{"formula": "Al4CO4", "sg": "Cmc21, #36", "xc": "DFT-HSE06", "theoretical VBM–CBM gap [eV]": 5.21}
{"formula": "ZnNiLa", "sg": "P4/nmm, #129", "xc": "WC", "theoretical VBM–CBM gap [eV]": 0.00}
{"formula": "GeSi4C4Sn", "sg": "I-4", "xc": "DFT-PBEsol", "theoretical VBM–CBM gap [eV]": 0.94}
{"formula": "AgNi3AuSn", "sg": "R3m", "xc": "DFT-PBEsol", "theoretical VBM–CBM gap [eV]": 0.00}
{"formula": "Ag3Ga", "sg": "Pm-3m", "xc": "HSE12", "theoretical VBM–CBM gap [eV]": 0.00}
{"formula": "3R-TaSe2", "case": "strained +3% in shear between [1-100] and [11-20]", "lab value": "unstrained TaSe2 (R3m): band gap 0 eV (a metal, no gap)", "xc": "DFT-r2SCAN", "theoretical VBM–CBM gap [eV]": 0.00}
{"formula": "RhBa4AsBrCl", "sg": "P2/m, #10", "case": "+2% [010] uniaxial strain", "xc": "DFT-HSE06", "theoretical VBM–CBM gap [eV]": 1.23}
{"formula": "InAg2BS4", "sg": "I-4, #82", "case": "(001) in-plane biaxial strain of +3%, no out-of-plane cell relaxation", "xc": "DFT-HSE06", "theoretical VBM–CBM gap [eV]": 2.02}
{"formula": "Ti3HfSi2C6", "sg": "P3m1, #156", "xc": "B1WC", "theoretical VBM–CBM gap [eV]": 1.52}
{"formula": "Y2AlInCl8", "sg": "P-1", "xc": "DFT-HSE06", "theoretical VBM–CBM gap [eV]": 3.33}
{"formula": "In3NAs2", "sg": "P3m1, #156", "case": "+1.5% [0001] uniaxial strain", "xc": "v2-sregTM", "theoretical VBM–CBM gap [eV]": 0.00}
{"formula": "ZrCaP", "sg": "P4/nmm, #129", "xc": "DFT-r2SCAN", "theoretical VBM–CBM gap [eV]": 0.00}